Sr4AsNbO8 (C2/m); SevenNet-l3i5 (machine-learned potential) (remark: without LO-TO splitting); highest phonon wavenumber at q = 0 (without LO–TO splitting) 639 cm-1
Mo-Co compound Mo3Co (#65); SevenNet-l3i5 (machine-learned potential); ΔEf 0.0 eV/atom
ScTaSbP (#187), P-6m2 order with 35% unlike pairs; RPBE; DOS within ~0.4 eV of EF 0.393 states/eV per atom
Rb2CuSbCl6 (#164); PBEsol; lattice parameter along the a axis 7.173 Å; c-axis length 6.064 Å; mass density 3.496 g cm⁻³; nearest-neighbor distance averaged over all atoms 2.756 Å
δ-MoN (P63mc); LDA; DOS within ~0.4 eV of EF 0.388 states/eV per atom
Na3Cr3GeO8 (#10), -2% uniaxial strain along [010]; PBEsol; longest Cr bond length in the first coordination shell 2.009 Å; average transverse strain 0.446 %
LaGaO3 (Pm-3m); r2SCAN; Poisson's ratio (Voigt–Reuss–Hill average) 0.257; longitudinal wave speed cL in a polycrystal 7.074 km s⁻¹; transverse wave speed cT in a polycrystalline solid 4.047 km s⁻¹; Debye temperature from elastic constants 589.6 K
C15 ZrMo2, -0.8% biaxial strain in the (001) plane; r2SCAN+rVV10; theoretical bandgap energy 0.0 eV; vs experiment: unstrained ZrMo2 (Laves, Fd-3m): band gap = 0 eV (a metal, no gap)
PtNiO4 (C2/m), -3% biaxial strain in the (100) plane; rev-vdW-DF2; strain-induced change in total energy 25.14 meV atom⁻¹; avg. in-plane stress (+ = tension) -12.64 GPa
scandium lead tantalum oxide (ScPb2TaO6) (#25), +2% uniaxial strain along [001], other dimensions held; r2SCAN; average electron effective mass 0.36 mₑ
tin lead silicide (Sn2PbSi) (#160); SevenNet-l3i5 (machine-learned potential); ΔEf 0.2 eV/atom
Ti-V-Hg compound TiVHg (#107), on the lattice of ScVHg; PBEsol; near-EF spin polarization 5.40 %; maximum local spin moment 0.610 Bohr magnetons
CsBSe3 (#14), -3% uniaxial strain along [010], other dimensions held; PBEsol (remark: doubtful: the differences between the cells may be largely numerical noise or rounding); average electron effective mass 1.05 mₑ
ZrTe2 (P-3m1); LDA; mean atomic volume 28 A^3/atom
MoSe2, sheet; PBEsol; mean 2D Young's modulus 113.3 N/m
CdPb3Te4 (Pm-3m), +2.4% biaxial strain in the (001) plane, other dimensions held; PBEsol; nearest-neighbor distance averaged over all atoms 3.170 Å; shortest Cd–X distance (X in the first shell) 3.170 Å; longest Cd bond length in the first coordination shell 3.246 Å
AlTaSe2Te2, ultrathin sheet, -1.5% uniaxial strain along a shortest lattice vector; PBE (remark: doubtful); strain-induced change in total energy 2.013 meV atom⁻¹
HfTi2SiO8 (#47); PBEsol; ΔEf -3.0 eV/atom
zinc-blende AlAs (F-43m), -4.5% biaxial strain in the (110) plane; GFN1-xTB (tight binding); mean atomic volume 21 A^3/atom; vs experiment: unstrained AlAs (F-43m): volume = 22.67 Å³/atom (diffraction)
Nb-V-W compound NbVW2 (#8); r2SCAN; DOS within ~0.4 eV of EF 0.770 states/eV per atom
W2B (ditungsten boride) (#140), -3% biaxial strain in the (001) plane, other dimensions held; PBE; theoretical bandgap energy 0.0 eV; vs experiment: unstrained W2B (I4/mcm): band gap = 0 eV (a metal, no gap)
Ni2AuGe (Fm-3m); BLYP; DOS within ~0.2 eV of EF 0.816 states/eV per atom; mean Fermi velocity ⟨vF⟩ 4.354 10⁵ m/s
tin tungsten oxide (SnWO5) (#107), at 6 GPa; LDA (remark: doubtful); hole effective mass (harmonic mean over directions) 1.463 mₑ
hafnium platinum silicide (HfPtSi) (#62), +1% biaxial strain in the (001) plane; PBEsol; lowest zone-center optical phonon frequency (negative if imaginary) 72.28 cm-1
hafnium manganese iron germanide (HfMn3Fe3Ge6) (#3), -2% uniaxial strain along [100]; PET-OMat-S (machine-learned potential); strain-induced change in total energy 4.035 meV atom⁻¹; uniaxial stress (tension positive) -4.633 GPa
Al4SeS3 (#156), on the lattice of Ga4SeS3; PBEsol; average electron effective mass 0.48 mₑ
Si3Ge3N8 (#6), +0.5% biaxial strain in the (001) plane; LDA; average electron effective mass 0.43 mₑ
half-Heusler LuNiSb, +3.6% biaxial strain in the (111) plane, other dimensions held; PBE0; theoretical minimum direct energy gap 1.857 eV
ZrSiSe (zirconium silicon selenide) (#129); PBE; B0 100 GPa; vs experiment: bulk modulus = 80 GPa (tetragonal P4/nmm, 298 K, Birch-Murnaghan fit, B0' = 16, high-pressure synchrotron XRD)
Sb2Si2O7 (Fd-3m); SevenNet-0 (machine-learned potential) (remark: without LO-TO splitting); highest phonon wavenumber at q = 0 (without LO–TO splitting) 711 cm-1
Th2In (I4/mcm); PET-OMat-S (machine-learned potential); mean atomic volume 31 A^3/atom
Mn-Co-Ni compound MnCoNi6 (#123), +1.5% biaxial strain in the (001) plane; PBE; out-of-plane strain normal to (001) -1.643 %